Calculated properties

Mg$_2$CdZn$_3$O$_6$ in P3m1, +2% biaxial strain in the (11-20) plane | PBE+D3 | electron effective mass: 0.21 m_e
HfZrNb$_2$O$_8$ in P2 | r²SCAN | density of states within about 0.4 eV of the Fermi level: 0.449 states/eV per atom
Sn$_3$SiO$_8$ in R-3, +3% uniaxial strain along [11-20] | vdW-DF-cx | calculated band gap: 0.61 eV
TiTaW$_2$N$_4$ in P3m1 | r²SCAN (remark: doubtful: it includes the strain energy of another functional's geometry) | formation energy: -0.67 eV/atom
ZnSnO$_2$ in P4mm | PBE+D3(BJ) | volume: 16.8 Å³/atom
WMoTe4, sheet, +0.5% biaxial strain in its plane | GGA-PBEsol | mean distance to the nearest neighbour: 2.717 Å | height between the outermost atoms: 3.609 Å | shortest distance from W to its first shell of neighbours: 2.720 Å | longest distance from W to its first shell of neighbours: 2.722 Å
HfV$_2$IrO$_8$ in C2/m | GGA-PBE | formation energy: -2.20 eV/atom
CoNi$_3$Si$_4$ in R3, +2% biaxial strain in the (0001) plane | GGA-PBE | lattice constant a: 6.488 Å | lattice constant c: 7.590 Å | density: 6.254 g/cm³ | mean distance to the nearest neighbour: 2.368 Å | shortest distance from Co to its first shell of neighbours: 2.299 Å | longest distance from Co to its first shell of neighbours: 2.426 Å
α-Si3N4 in P31c, -3% biaxial strain in the (0001) plane | GFN1-xTB (tight binding) | calculated smallest direct gap: 5.665 eV [experiment: unstrained Si3N4 (P31c): optical gap 5.6 eV (powder, diffuse reflectance edge)]
Sc$_4$InB$_2$N$_7$ in Cm, +1% biaxial strain in the (001) plane | GGA-PBE | lattice constant a: 13.59 Å | lattice constant b: 3.047 Å | lattice constant c: 8.344 Å | density: 4.106 g/cm³ | mean distance to the nearest neighbour: 1.872 Å | shortest distance from B to its first shell of neighbours: 1.379 Å
hexagonal MnNiGe in P6$_3$/mmc, -2% biaxial strain in the (0001) plane | GGA-PBE | strain normal to the (0001) plane: 1.119 %
Ni$_2$AlAs in Pmc2$_1$, +1% biaxial strain in the (100) plane | SevenNet-0 (machine-learned potential) | volume: 13.5 Å³/atom
aluminum thiophosphate in I222, +1.6% biaxial strain in the (001) plane | HSE | calculated smallest direct gap: 3.700 eV
Cd$_2$OTe in P3m1, at 4 GPa | GGA-PBE | change in volume: -7.282 %
ZnGeTe2 in R-3m | GGA-PBEsol | formation energy: -0.13 eV/atom
In4Sb3P in P-43m | GGA-PBE (remark: without LO-TO splitting) | highest zone-center phonon: 258 cm-1
tetragonal perovskite barium titanate, +1.5% biaxial strain in the (001) plane | GGA-PBE | lowest optical phonon at the zone centre (negative if imaginary): -220.2 cm⁻¹ | mean electronic relative permittivity: 6.007 | long-wavelength refractive index (mean over directions): 2.451 | birefringence (extraordinary less ordinary index): -0.195 [experiment: unstrained BaTiO3 (P4mm): electronic permittivity 5.8 (from n squared), refractive index 2.4 (average), size of the birefringence 0.064 (single crystal, at 600 nm)]
C54 titanium disilicide | GGA-PBE | volume: 14.2 Å³/atom [experiment: volume 14.14 Å³/atom (diffraction)]
MnFeNi$_2$P$_2$ in Pmn2$_1$, +1% biaxial strain in the (001) plane | GGA-PBEsol | density of states within about 0.4 eV of the Fermi level: 0.688 states/eV per atom | spin polarisation near the Fermi level: -49.30 % | largest spin moment on one atom: 1.849 μB | energy relative to the unstrained cell: 1.971 meV/atom | mean in-plane stress, positive in tension: 3.132 GPa
SnSb2O6 in R3 | GGA-PBEsol | bulk modulus: 45 GPa
Ba$_3$SnI$_8$ in P3m1 | rev-vdW-DF2 | density: 4.447 g/cm³ | mean distance to the nearest neighbour: 3.386 Å | lattice constant a: 4.946 Å | lattice constant c: 27.26 Å | mean distance from the Ba site to its 6 nearest neighbours: 3.422 Å
TlGaAlP$_3$ in Imm2 | GGA-PBEsol | electron effective mass: 0.08 m_e
CaZrCo4Si4 in C2/m, -2.25% uniaxial strain along [010] | PW91 (remark: doubtful: the average over energy may be far from the value at the Fermi level itself, and can even change the other way) | density of states within about 0.2 eV of the Fermi level: 0.534 states/eV per atom
double perovskite LiSr$_2$ReO$_6$ in Fm-3m, +1% uniaxial strain along [111] | PBE0 | calculated band gap: 3.81 eV
BaPbSn2O6 in P4/mmm | GGA-PBE | electron effective mass: 0.24 m_e
VHfS$_2$Se$_2$, 2D sheet, +2% uniaxial strain along a shortest lattice vector, other dimensions held | PW91 | magnetic moment: 0.18 μB/atom
CdSnSeTe in P3m1 | PET-OMAD-S (machine-learned potential) | formation energy: -0.29 eV/atom
InNaO in P4/mmm | GGA-PBE | density of states within about 0.2 eV of the Fermi level: 0.208 states/eV per atom | mean Fermi velocity: 6.305 10⁵ m/s
zinc-blende CdSe in F-43m | GGA-PBEsol | lattice constant a: 6.090 Å | density: 5.629 g/cm³ | mean distance to the nearest neighbour: 2.637 Å | shortest distance from Se to its first shell of neighbours: 2.637 Å | longest distance from Se to its first shell of neighbours: 2.637 Å [experiment: a = 6.052 Å (zincblende, 300 K), density 5.66 g/cm³ (zinc blende)]
KLaTi2O6 in Pmm2 | PET-MAD-S 1.6 (machine-learned potential) | volume: 11.9 Å³/atom
Zr$_3$SeS$_5$, 2D sheet | GGA-PBEsol | mean distance to the nearest neighbour: 2.562 Å | height between the outermost atoms: 3.071 Å | lattice constant a: 6.321 Å | mean distance from the Zr site to its 6 nearest neighbours: 2.571 Å
Fe$_6$CoPt in P4/mmm, -2% uniaxial strain along [110] | MACE-MPA-0 (machine-learned potential) | volume: 12.4 Å³/atom